CoNaF₃ (Pnma) / r2SCAN+U / net spin moment 0.00 μB per atom
rorisite (CaClF) (P4/nmm) / r2SCAN+rVV10 / V/N 16.8 Å3/atom; vs lab value: volume 17.23 Å³/atom (diffraction)
IrBaGe₃ (I4mm) / DFT-r2SCAN / ħω_p (r²SCAN) 3.91 eV / ρ(300 K) for 8 nm × 8 nm wire from r2SCAN 37.6 μΩ·cm / Ziman resistivity ρ_e-ph at T = 77 K (r²SCAN) 5.06 μΩ·cm / r2SCAN relative temperature coefficient of the electron-phonon resistivity, d(ln ρ)/dT, at 300 K 0.35 % per K / r2SCAN Drude scattering time τ at 300 K 11.1 fs / resistivity ratio of the least conductive to the most conductive direction at the r2SCAN level 1.43
AlB2-type Ga₂Ba / DFT-r2SCAN / electron-phonon resistivity at 300 K 84.5 μΩ·cm
MoSi (Pm-3m) / DFT-r2SCAN (remark: the magnetic order is undecided) / largest site-resolved magnetic moment 0.14 μB / magnetization 0.08 T / absolute spin polarisation at the Fermi level 2 % / energy of the lowest non-ferromagnetic order relative to the ferromagnetic state 1 meV per magnetic atom
Li₂GeN₂ (I4̄2d) / DFT-r2SCAN / net spin moment 0.00 μB per atom
Na2Mo3As3 (P-6m2) / DFT-PBEsol / direction-averaged CLTE (PBEsol, full QHA, T = 300 K) 25.1 10⁻⁶/K / PBEsol thermal expansion mode cancellation ratio −α_neg/α_pos at 300 K 0.0 % / adiabatic compression heating coefficient at 300 K calculated with PBEsol 10.3 K/GPa
OsTc₂Ta₂Zr (P3m1) / DFT-r2SCAN / E_f -0.57 eV/atom
Bi₃PtNi₂Sc₃ (I4̄m2) / r2SCAN+rVV10 / E_f -0.81 eV/atom
CdK₄P₂ (R3̄m) / DFT-r2SCAN / r2SCAN electronic dielectric constant 4.46
Sr3InGeN2 (P21/m) / r2SCAN+rVV10 / net spin moment 0.00 μB per atom
PtBaAs₂ (Cmcm) / DFT-PBEsol / electron-phonon resistivity at 300 K 32.7 μΩ·cm
Ba3ZrO5 (Pmm2) / DFT-r2SCAN / V/N 18.2 Å3/atom
Ho2Mo2C3 (C2/m) / DFT-r2SCAN / E_f -0.45 eV/atom
ZnCa₂PN (P4/mmm) / DFT-r2SCAN / E_f -0.92 eV/atom
Pd₃MgSc (I4mm) / DFT-r2SCAN / net spin moment 0.00 μB per atom